Computed values

formula; space group; system; functional; remark; result; experiment
TiSi4C5; P3m1, no. 156; -; DFT (PBEsol); without LO-TO splitting; highest Γ-point phonon frequency 886 cm^-1; -
TiV3Rh2Pt2; Fmmm, no. 69; -; DFT (PBEsol); -; V/N 13.8 Å^3/atom; -
MgGeSe3; R-3; -; SevenNet-0 (machine-learned potential); -; V/N 23.2 Å^3/atom; -
Mg2InRu3Ir3Sn3; Imm2, no. 44; -; rMS-RPBEl; doubtful: it includes the strain energy of another functional's geometry; heat of formation -0.23 eV per atom; -
InAl3SbAs3; P3m1, no. 156; ε_biax = -1.5% in the (10-10) plane; hybrid DFT (HSE06); without LO-TO splitting; highest Γ-point phonon frequency 385 cm^-1; -
ordered Sc0.25Al0.75N; P3m1, no. 156; ε_biax = -1% in the (0001) plane; PET-MAD-S 1.6 (machine-learned potential); -; "average lattice thermal conductivity at 300 K 94.94 W/m-K; lattice thermal conductivity perpendicular to the c axis at 300 K 121.4 W/m-K; lattice contribution to the c-axis thermal conductivity at 300 K 41.94 W/m-K; average lattice thermal conductivity of the isotopically pure crystal at 300 K 95.01 W/m-K"; -
magnesium iron hydride; Fm-3m, no. 225; -; PET-OMAD-S (machine-learned potential); -; V/N 7.1 Å^3/atom; volume = 7.38 Å³/atom (diffraction)
BaMg; P4/mmm, no. 123; -; DFT (r2SCAN); -; "cell parameter a 4.389 Å; cell length c 4.353 Å; ρ_calc 3.200 g/cc; average nearest-neighbor distance 3.791 Å"; -
BeCdSeTe; Cc; -; DFT (PBEsol); -; V/N 24.4 Å^3/atom; -
GaAlB2As4; Amm2, no. 38; -; DFT (r2SCAN); without LO-TO splitting; highest Γ-point phonon frequency 613 cm^-1; -
Cu2Pt3; P-3m1, no. 164; -; DFT (PBEsol); without LO-TO splitting; highest Γ-point phonon frequency 256 cm^-1; -
W3Rh; Pm-3n; -; hybrid DFT (HSE06); -; computed VBM–CBM gap 0.00 eV; -
α-titanium; -; +3% [11-20]/[1-100] shear strain; DFT (r2SCAN); -; "DOS near E_F (about ±0.2 eV) 0.968 states/eV per atom; ⟨v_F⟩ 3.049 10⁵ m/s; energy relative to the unstrained structure 2.717 meV atom⁻¹; shear stress component 1.559 GPa"; -
In2Al2N3As; Cmm2; at 1.5 GPa; DFT (LDA); -; V/N 14.9 Å^3/atom; -
WPdNi4; F-43m, no. 216; -; hybrid DFT (HSE06); -; heat of formation 0.10 eV per atom; -
Sc2RuNi; P4/mmm; -; SevenNet-0 (machine-learned potential); -; lowest zone-centre optic mode frequency (negative when imaginary) 65.14 cm^-1; -
ordered Zr0.5Ti0.5B2; Immm, no. 71; -; optB88-vdW; -; V/N 9.6 Å^3/atom; -
Cd2Hg2SeTe3; P3m1, no. 156; -; DFT (PBEsol); -; heat of formation -0.26 eV per atom; -
Ge8Si7C; R3m, no. 160; -; DFT (PBEsol); -; "elastic stiffness coefficient c44 51.20 GPa; Poisson's ratio (Voigt–Reuss–Hill average) 0.232; empirically estimated Vickers hardness 8.326 GPa; isotropic aggregate V_P 6.237 km s⁻¹; v_t (polycrystal) 3.683 km s⁻¹; Debye characteristic temperature from elastic data 446.4 K"; -
Hf2TiRu3Fe3Sn3; Imm2, no. 44; -; DFT (r2SCAN); without LO-TO splitting; highest Γ-point phonon frequency 263 cm^-1; -
Ta2CN; P3m1, no. 156; ε_biax = -1% in the (0001) plane; DFT (r2SCAN); -; lowest zone-centre optic mode frequency (negative when imaginary) 86.09 cm^-1; -
Fr2SnCl4; I4/mmm; -; HISS; -; lowest zone-centre optic mode frequency (negative when imaginary) -94.51 cm^-1; -
Au2Ag3; C2/m, no. 12; -; rVV10; -; DOS near E_F (about ±0.2 eV) 0.257 states/eV per atom; -
In2MnZnF6; Fm-3m, no. 225; -; rev-vdW-DF2; -; net magnetic moment μ 0.50 μB per atom; -